First-principles data

[DFT (PBEsol)] CoAg4Al3 (#25), Pd substitutional on Co, 1 of 4 replaced: unit-cell edge length a = 2.959 Å, b-axis length = 7.158 Å, unit cell dimension c = 5.789 Å, average distance from the dopant site to its 4 nearest neighbors = 2.536 Å, ΔV_atom/V_atom = 1.071 %
[HSE06 hybrid DFT] B-Nb2O5 (#15), vanadium substitutional on Nb, V doping level: 5%: unit-cell edge length a = 12.69 Å, b-axis length = 4.879 Å, unit cell dimension c = 5.573 Å, average distance from the dopant site to its 6 nearest neighbors = 1.925 Å, ΔV_atom/V_atom = -0.645 %
[r2SCAN meta-GGA] Ag2GeSTe2 (#8): unit-cell edge length a = 7.402 Å, b-axis length = 13.21 Å, unit cell dimension c = 6.862 Å
[r2SCAN meta-GGA] Rb2MnBr4 (#139), Ba substitutional on Rb, 1 of 8 replaced: unit-cell edge length a = 5.306 Å, unit cell dimension c = 16.95 Å, average distance from the dopant site to its 9 nearest neighbors = 3.452 Å, ΔV_atom/V_atom = -1.139 %
[r2SCAN meta-GGA] MgZn7Se2Te6 (Cm): unit-cell edge length a = 14.20 Å, b-axis length = 4.273 Å, unit cell dimension c = 14.78 Å
[r2SCAN meta-GGA] SrGeP2 (#122), Na substitutional on Sr, 1 of 8 replaced: unit-cell edge length a = 6.951 Å, unit cell dimension c = 7.935 Å, average distance from the dopant site to its 4 nearest neighbors = 2.984 Å, ΔV_atom/V_atom = -1.425 %
[r2SCAN meta-GGA] MgAc2O4 (#139): unit-cell edge length a = 3.954 Å, unit cell dimension c = 13.14 Å
[r2SCAN meta-GGA] La3Pt2NiIn3 (P-62m): unit-cell edge length a = 7.687 Å, unit cell dimension c = 4.124 Å, volumetric mass density = 9.520 g/cc, ⟨dNN⟩ = 2.920 Å, minimum interatomic distance = 2.738 Å
[DFT (PBEsol)] Ag2VPO6 (#12): unit-cell edge length a = 12.56 Å, b-axis length = 6.249 Å, unit cell dimension c = 6.219 Å, volumetric mass density = 5.361 g/cc, ⟨dNN⟩ = 1.714 Å, interaxial angle β in the conventional cell = 92.18 °; vs experiment: a = 12.431, b = 6.298, c = 6.3 Å (single crystal, single-crystal X-ray diffraction, on the paper's own axes)
[DFT (PBEsol)] Ni6InSn (#123): unit-cell edge length a = 3.680 Å, unit cell dimension c = 7.359 Å
[r2SCAN meta-GGA] Cr2Ti3CN4 (#160), Sn substitutional on Ti (site 3 of 3), 1 of 12 replaced: unit-cell edge length a = 3.013 Å, unit cell dimension c = 36.35 Å, average distance from the dopant site to its 6 nearest neighbors = 2.192 Å, ΔV_atom/V_atom = 1.730 %
[DFT (PBEsol)] TaV5Rh2 (#115), Mn substitutional on Ta, 1 of 4 replaced: unit-cell edge length a = 4.751 Å, unit cell dimension c = 4.800 Å, average distance from the dopant site to its 14 nearest neighbors = 2.729 Å, ΔV_atom/V_atom = -1.691 %
[DFT (PBEsol)] HfTiGe4 (#12): unit-cell edge length a = 9.573 Å, b-axis length = 3.143 Å, unit cell dimension c = 7.133 Å, volumetric mass density = 8.614 g/cc, ⟨dNN⟩ = 2.761 Å, interaxial angle β in the conventional cell = 111.8 °
[r2SCAN meta-GGA] AgAuGa2Se4 (#82), Mg substitutional on Ag, 1 of 5 replaced: unit-cell edge length a = 5.953 Å, unit cell dimension c = 11.25 Å, average distance from the dopant site to its 4 nearest neighbors = 2.606 Å, ΔV_atom/V_atom = 0.969 %
[r2SCAN meta-GGA] Cd4SeTe3 (#38), Ga substitutional on Cd (next to 4 Te), Ga doping level: 12.5%: unit-cell edge length a = 4.564 Å, b-axis length = 9.111 Å, unit cell dimension c = 12.89 Å, average distance from the dopant site to its 4 nearest neighbors = 2.744 Å, ΔV_atom/V_atom = -0.351 %
[r2SCAN meta-GGA] BaAuSbTe3 (P21/m), As substituting for Te (next to 1 Au and 2 Sb), 1 in 12: unit-cell edge length a = 9.366 Å, b-axis length = 4.454 Å, average distance from the dopant site to its 3 nearest neighbors = 2.694 Å